Computed values

PET-OMat-S (machine-learned potential) run on witherite (barium carbonate) in Pnma, no. 62 finished: mean atomic volume = 16.0 Å³/atom [expt.: volume = 15.23 Å³/atom (298 K, diffraction)]
vdW-DF run on Ga2AlScN4 in R3m, no. 160, +1.6% equibiaxial strain in (0001) finished: mean atomic volume = 10.6 Å³/atom
DFT (PBEsol) run on GeSi13 in R3m, +1.2% biaxial strain in the (0001) plane finished: strain energy = 3.774 meV/atom, average in-plane normal stress (+ tensile, − compressive) = 2.463 GPa
PBE0 run on TiC in P63mc finished: calculated band gap = 1.11 eV
PBEsol0 run on AlScYN3 in Imm2, no. 44 finished: calculated band gap = 2.20 eV
DFT (PBEsol) run on InGa2AsSb2 in I-4m2, no. 119, applied [001]–[110] shear of +3% finished: ⟨d_NN⟩ = 2.820 angstrom, shortest bond length from Sb to its first coordination sphere = 2.849 angstrom, distance from antimony to the furthest atom in its first coordination sphere = 3.043 angstrom
HSE06@PBE run on Ag2MgGeTe4 in I-4, no. 82, (001)-plane biaxial strain: -2.4%, cell clamped out of plane finished: calculated minimum direct band gap = 1.140 eV
DFT-LDA run on Sn2CdMgO6 in R3, no. 146, +2% equibiaxial strain in (0001) (remark: doubtful) finished: harmonic average of the effective mass of holes over crystal directions = 2.224 mₑ